First-principles data

According to r2SCAN, BaIn2O4 in Fd-3m has a volume per atom of 16.1 Å³ per atom. When BaIn2O4 (P21/c) is measured, the volume is 14.68 Å³/atom (diffraction).
According to PET-OMat-S+D3(BJ) (machine-learned potential), zinc selenide in R3m has a volume per atom of 22.7 Å³ per atom. Measurements on ZnSe (F-43m) find a volume of 22.55 Å³/atom (diffraction).